With revPBE, we obtain for rhombohedral CsKF<sub>2</sub> (R-3m) a volume per atom of 24.7 Å^3/atom. With HSE03, we obtain for triclinic Al<sub>2</sub>TaNbN<sub>4</sub>O<sub>2</sub> (P1) a theoretical E<sub>g</sub> of 3.73 eV. With GLLB-SC, we obtain for BaSrHfTiO6 (Pmm2) (-1.5% biaxial strain in the (001) plane) a theoretical E<sub>g</sub> of 5.06 eV. With SevenNet-l3i5 (machine-learned potential), we obtain for orthorhombic CeNi<sub>4</sub>Si (Cmmm) (-0.75% biaxial strain in the (001) plane) a volume per atom of 13.7 Å^3/atom. With WC, we obtain for Cu5FBr4 (I4/mmm) (at 3 GPa) a theoretical E<sub>g</sub> of 0.00 eV. Calculations on CuSbSe2 (R3m) with DFT-r2SCAN yield a theoretical E<sub>g</sub> of 0.00 eV. Experimentally, CuSbSe2 (Pnma) has a band gap of 1.09 eV (approximate value). With SevenNet-l3i5 (machine-learned potential), we obtain for trigonal LiGaO<sub>2</sub> (P3m1) a formation enthalpy of -1.85 eV atom⁻¹. Calculations on orthorhombic Li<sub>8</sub>SiGeO<sub>8</sub> (Amm2) (-1.6% uniaxial strain along [010]) with DFT-PBEsol yield a volume per atom of 9.2 Å^3/atom. Calculations on monoclinic Mg<sub>2</sub>CdZnO<sub>4</sub> (Pm) (+3.38% shear strain between [001] and [010]) with HSE06@PBE yield a theoretical E<sub>g</sub> of 2.72 eV. Calculations on trigonal WMoS<sub>3</sub>Se (P3m1) (-1.6% biaxial strain in the (0001) plane) with GFN1-xTB (tight binding) (remark: doubtful: it relaxed to a cell whose proportions differ from the given one's by over 8%) yield a theoretical E<sub>g</sub> of 0.40 eV. Calculations on trigonal Ge<sub>3</sub>Si (P3m1) (-3% biaxial strain in the (0001) plane) with DFT-PBE yield an out-of-plane strain normal to (0001) of 0.951 %. With AM05, we obtain for ScInAlN3 (Imm2) (+2.4% uniaxial strain along [001]) an electron effective mass of 0.50 m_0. With DFT (LDA), we obtain for cubic TiNbCo<sub>4</sub> (F-43m) (+1.2% biaxial strain in the (111) plane) a magnetic moment of 0.00 μB/atom. Calculations on SrMg3 (P63/mmc) with MACE-MPA-0 (machine-learned potential) yield a volume per atom of 29.9 Å^3/atom. With GW (G0W0@PBE), we obtain for rhombohedral Al<sub>2</sub>O<sub>3</sub> (R3m) (-0.75% biaxial strain in the (0001) plane) a theoretical E<sub>g</sub> of 6.88 eV. In experiments on unstrained Al2O3 (phase not stated), the band gap is 9.0 eV. With DFT-PBE, we obtain for orthorhombic YSc<sub>7</sub>N<sub>8</sub> (Cmmm) a N(E) within ~0.4 eV of E<sub>F</sub> of 0.037 states/eV per atom. With DFT-PBE, we obtain for monoclinic Co<sub>4</sub>IrSi<sub>10</sub> (C2/m) an average nearest-neighbor distance at the 8-coordinate Ir site of 2.465 Å. With DFT-PBEsol, we obtain for trigonal Mg<sub>2</sub>Zn<sub>2</sub>SSe<sub>3</sub> (P3m1) (+0.5% biaxial strain in the (0001) plane) a volume per atom of 23.5 Å^3/atom. With DFT-PBEsol, we obtain for tetragonal Sn<sub>2</sub>ZrTiO<sub>6</sub> (P4/mmm) a volume per atom of 13.0 Å^3/atom. Calculations on orthorhombic Sb<sub>4</sub>Se<sub>3</sub>S<sub>3</sub> (Pmn2<sub>1</sub>) (-0.8% biaxial strain in the (010) plane) with r²SCAN+D4 yield a theoretical E<sub>g</sub> of 1.08 eV. Measurements on Sb4Se3S3 (alloy, Pnma) find a band gap of 1.33 eV (nanostructure, optical absorption). Calculations on rhombohedral AlGaO<sub>3</sub> (R3c) (+1.2% biaxial strain in the (0001) plane) with DFT (LDA) yield an orientationally averaged effective hole mass (harmonic average) of 1.616 m_0, an energy relative to the unstrained structure of 4.025 meV/atom and a ⟨σ<sub>∥</sub>⟩ (tension positive) of 6.313 GPa. With DFT-PBE, we obtain for rhombohedral YTaAg<sub>2</sub>Cu<sub>8</sub> (R3m) (+2% biaxial strain in the (0001) plane, other dimensions held) a N(E) within ~0.4 eV of E<sub>F</sub> of 0.469 states/eV per atom, an energy relative to the unstrained structure of 10.04 meV/atom and a ⟨σ<sub>∥</sub>⟩ (tension positive) of 5.397 GPa. Calculations on cubic InN with GFN1-xTB (tight binding) yield a volume per atom of 17.4 Å^3/atom. Measurements on InN (P63mc) find a volume of 15.39 Å³/atom (diffraction). With r²SCAN+D3(BJ), we obtain for trigonal Cd<sub>2</sub>AsCl (P3m1) a formation enthalpy of -0.47 eV atom⁻¹. Calculations on TaTi3Si4 (Pmmm) (+4.5% biaxial strain in the (001) plane, other dimensions held) with LAK yield a theoretical E<sub>g</sub> of 0.00 eV. Calculations on trigonal CuAlTe<sub>2</sub> (P3m1) (at 4 GPa) with DFT-PBEsol yield a relative change in volume ΔV/V<sub>0</sub> of -6.074 %. With DFT-PBEsol, we obtain for LaCo2Si (R-3m) (on the lattice of LaPt2Si) a ⟨d<sub>NN</sub>⟩ of 2.547 Å and an average nearest-neighbor distance at the 6-coordinate Co site of 2.458 Å. Calculations on rhombohedral SrMgS<sub>2</sub> (R-3m) (+2% uniaxial strain along [11-20]) with LAK yield a theoretical smallest direct gap of 4.142 eV. Calculations on orthorhombic Pb<sub>2</sub>Zr<sub>2</sub>N<sub>3</sub>F<sub>3</sub> (Pmmm) with DFT-r2SCAN yield a volume per atom of 15.1 Å^3/atom. With SevenNet-0 (machine-learned potential), we obtain for orthorhombic BaSnRu<sub>2</sub>O<sub>6</sub> (Imm2) a bulk elastic modulus of 111 GPa. Calculations on triclinic YSc<sub>2</sub>In<sub>2</sub>N<sub>5</sub> (P-1) with DFT-PBEsol yield a crystallographic density D<sub>x</sub> of 6.426 g/cm³, a ⟨d<sub>NN</sub>⟩ of 2.261 Å, a cell length a of 5.617 Å, a b-axis length of 6.590 Å and a c of 7.321 Å. With rSCAN, we obtain for tetragonal TaAl (P4/mmm) (+1% uniaxial strain along [001]) an energy relative to the unstrained structure of 0.877 meV/atom and a uniaxial stress (+ tensile, − compressive) of 1.922 GPa.